DFT results

| Crystal | Symmetry | System | measured | Functional | Remark | Result |
|---|---|---|---|---|---|---|
| HfFe4Ge2 | No. 136 | neutral Hf on the Fe site, 28-atom host supercell | - | r²SCAN+rVV10 | - | density of states within about 0.4 eV of the Fermi level 0.573 states/eV per atom; spin polarisation near the Fermi level -24.19 %; net spin moment of the cell 35.18 μB; largest spin moment on one atom 2.777 μB |
| Ti4AlSb | C2/m | - | - | hybrid DFT (HSE06) | doubtful: it includes the strain energy of another functional's geometry | energy of formation -0.40 eV/atom |
| CsAgF3 | No. 65 | neutral Cs monovacancy, 30-atom host supercell | - | rVV10 | - | density of states within about 0.4 eV of the Fermi level 0.247 states/eV per atom |
| GaBAs2 | P3m1 | (11-20) surface, 3.7 Å film | - | DFT (PBEsol) | - | ionization energy 5.40 eV |
| TiV2C2 | Immm | (010) surface, 8.0 Å film | - | MS-PBEl | - | density of states within about 0.2 eV of the Fermi level 0.537 states/eV per atom |
| SrCeI4 | C2/c | - | b = 14.783 Å (single crystal, single-crystal X-ray diffraction, on the paper's own axes) | DFT (PBEsol) | - | lattice constant a 10.07 Å; lattice constant b 14.59 Å; lattice constant c 7.366 Å |
| La2GaSb4 | No. 115 | neutral B in an interstitial position, 28-atom host supercell | - | hybrid DFT (HSE06) | - | density of states within about 0.4 eV of the Fermi level 0.283 states/eV per atom |
| Ca3InGa | - | (001) slab, ~8 Å thick ({110} of the parent tetragonal lattice), outermost Ca replaced by Y | - | DFT (PBEsol) | doubtful | density of states within about 0.2 eV of the Fermi level 0.964 states/eV per atom |
| Nb2Rh2AsP | P21/m | - | - | BEEF-vdW | - | energy of formation -0.73 eV/atom |
| CoPS (010) | No. 14 | 13.4 Å thick film | - | vdW-DF3-opt1 | - | electron affinity 5.10 eV |
| BaPbO3 | No. 74 | neutral Xe in an interstitial position, 30-atom host supercell | - | hybrid DFT (HSE06) | doubtful | theoretical widest gap near the Fermi level 0.530 eV |
| Au4GaSnSb2 | No. 139 | neutral Sb monovacancy, supercell size: 32 atoms, reference: pure elements | - | hybrid DFT (HSE06) | doubtful: it includes the strain energy of another functional's geometry | defect formation energy 0.74 eV |
| In3WO3F3 | R3 | - | - | DFT (r2SCAN) | - | hole mass (harmonic mean over directions) 1.171 m_e; median energy of the optical transitions 4.379 eV |
| Zr5Ga3 (101) | No. 140 | 9.5 Å thick film | - | DFT (PBEsol) | - | surface energy 1.82 J/m2 |
| ordered Ta0.25Nb1.75N3 | No. 6 | - | - | HISS | - | theoretical band gap 0.00 eV |
| Ta7Mo | No. 47 | W substitutional on Ta (site 4 of 5), substituted fraction x = 1/28 | - | BEEF-vdW | - | density of states within about 0.4 eV of the Fermi level 1.144 states/eV per atom |